compound	space group	case	theory	result	expt.
CeNi2Al3	P6/mmm	-	revPBE+D3	a-axis length 5.194 Å; lattice parameter c 3.990 Å	a = 5.28, c = 4.04 Å (CaCu5 type superstructure)
D019 YAl3	-	-	r2SCAN+D3	a-axis length 6.239 Å; lattice parameter c 4.571 Å	a = 6.276, c = 4.582 Å
HfPtSn	F-43m	-	PET-OMat (a learned potential that was trained on PBE), at its own relaxed structure and not DFT's	atomic volume 21.6 Å³/atom	volume 20.94 Å³/atom (diffraction)
cubic Laves phase ScIr2	-	-	vdW-DF3-opt2	a-axis length 7.360 Å	a = 7.348 Å (C15)
CuSO4	Pnma	-	revTPSS	spin magnetic moment of Cu 0.64 μB	ordered moment 0.83 μB (for Cu, 4.2 K)
perovskite KCuF3	I4/mcm	-	vdW-DF2	atomic volume 14.4 Å³/atom	volume 13.48 Å³/atom (diffraction)
GdAlO3 perovskite	Pnma	-	r2SCAN+rVV10	theoretical band gap 4.85 eV	optical gap 7.08 eV (host exciton energy)
tetragonal Mo5Si3	I4/mcm	-	rev-vdW-DF2	atomic volume 14.3 Å³/atom	volume 14.17 Å³/atom (diffraction)
rock-salt NaCl	-	-	BLYP	νTO(Γ) 138 cm⁻¹	zone-centre TO phonon 162 cm⁻¹ (rock-salt, single crystal, from assignment of second-order Raman spectra)
monoclinic ZnAs2	-	structure relaxed at the r²SCAN level	QSGW	theoretical smallest direct band-gap energy Eg,dir 1.22 eV	band gap 1.05 eV (monoclinic, exciton optical spectroscopy)
SnNb2O6	C2/c	structure relaxed at the r²SCAN level	HSE06 with spin-orbit coupling	theoretical smallest direct band-gap energy Eg,dir 2.63 eV	-
FeSb2O4	P4_2/mbc	-	PBE+U	spin magnetic moment of Fe 3.44 μB	ordered moment 3.8 μB (for Fe, 4.2 K, neutron powder diffraction)